crystal, space group, case, lab value, theory, remark, result
CoIO4, Pnma, -, -, r²SCAN, -, magnetic moment 0.00 μB/atom
GaAl, R-3m, -, -, PBE, -, D(E) averaged from about 0.2 eV below to about 0.2 eV above EF 0.411 states/eV per atom; Fermi velocity averaged over the Fermi surface 13.95 10⁵ m/s
zinc rhodium oxide spinel, -, -, -, LDA, doubtful: it includes the strain energy of another functional's geometry, formation energy -1.36 eV/atom
BeCo2O3, Imm2, -3% biaxial strain in the (001) plane, -, PBE, -, maximum site-projected spin moment 2.205 μB; strain-induced change in total energy 7.927 meV atom⁻¹
LiCdPO4, I-4, -, -, PBE, -, minimum optical phonon frequency ω_min at the Γ point (imaginary modes negative) 132.0 1/cm; ⟨ε∞⟩ 2.777; mean long-wavelength refractive index 1.666; birefringence n∥ − n⊥ relative to the optic axis 0.015
gallium(III) nitride (GaN), -, -, volume 11.52 Å³/atom (diffraction), CHGNet 0.3.0 (machine-learned potential), -, V/N 11.7 Å3/atom
HfWN2, P-6m2, "P-6m2 chemical order, 62% hetero-pairs", -, PBE, -, formation energy -0.94 eV/atom
HfO2, Pca21, "+1% uniaxial strain along [100], other dimensions held", -, PBE, -, strain-induced change in total energy 0.982 meV atom⁻¹; uniaxial stress (tension positive) 3.148 GPa
TiMo3N4, P2/m, biaxially strained by -0.8% in the (001) plane, -, SevenNet-l3i5 (machine-learned potential), -, strain-induced change in total energy 2.307 meV atom⁻¹; average in-plane stress (tensile positive) -4.718 GPa
CoFe, R-3m, started as R-3m, CoFe (Pm-3m): volume 11.66 Å³/atom (diffraction), PET-OMat-S (machine-learned potential), -, V/N 11.3 Å3/atom
PbGeCSi, P3m1, "-3.6% biaxial strain in the (0001) plane, other dimensions held", -, PBE, doubtful: it includes the strain energy of another functional's geometry, strain-induced change in total energy 86.04 meV atom⁻¹
copper chromium disulfide (CuCrS2), R3m, "+2% biaxial strain in (0001), no Poisson relaxation", -, PBEsol, doubtful: the gap is so narrow that the bands may be inverted, me* 0.64 mₑ
MgYGaSnN4, Pm, -, -, r²SCAN, without LO-TO splitting, maximum zone-center phonon frequency (no LO-TO splitting) 659 1/cm
In2Al2S5O, C2, "ε_[100] = -1%, uniaxial", -, r²SCAN, -, calculated E_gap 1.23 eV
Mg2Cu3Zn, R-3m, -, -, MACE-MPA-0 (machine-learned potential), -, formation energy -0.18 eV/atom
B2 ScAg, -, -, volume 19.86 Å³/atom (diffraction), optB88-vdW, -, V/N 19.9 Å3/atom
Hf2GeSiO8, Pm, -, -, MACE-MPA-0 (machine-learned potential), without LO-TO splitting, maximum zone-center phonon frequency (no LO-TO splitting) 815 1/cm
NbTi3O8, P2/m, +4.5% [010]/[001] shear strain, -, PBE, -, average nearest-neighbor distance ⟨dNN⟩ 1.965 Å; minimum distance from O to its nearest neighbors 1.930 Å; longest O–neighbour distance in the first coordination sphere 2.065 Å
TaVS5, I4mm, at p = 8 GPa, -, PBEsol, -, D(E) averaged from about 0.2 eV below to about 0.2 eV above EF 0.450 states/eV per atom
Ir3CdN, Pm-3m, -, -, PET-OMat-S (machine-learned potential), -, polycrystalline shear modulus in the Voigt-Reuss-Hill approximation 64.46 GPa; polycrystalline Young's modulus (Hill) 177.0 GPa; stiffness matrix element C11 324.5 GPa; stiffness matrix element C12 186.5 GPa; stiffness matrix element C44 61.60 GPa; νH 0.373
matlockite (PbFCl), -, at p = 4 GPa, -, PBEsol, -, ΔV/V0 -5.687 %
fcc niobium dihydride, -, -, -, PET-OMat-S (machine-learned potential), -, max. Γ phonon freq. (computed cell) 1317 1/cm
BeZnS2, P3m1, -, -, PBEsol, -, Debye temperature derived from elastic moduli 465.8 K
In6As5N, P31m, "+2.4% biaxial strain in (0001), no Poisson relaxation", -, r²SCAN, -, strain-induced change in total energy 13.12 meV atom⁻¹; average in-plane stress (tensile positive) 3.349 GPa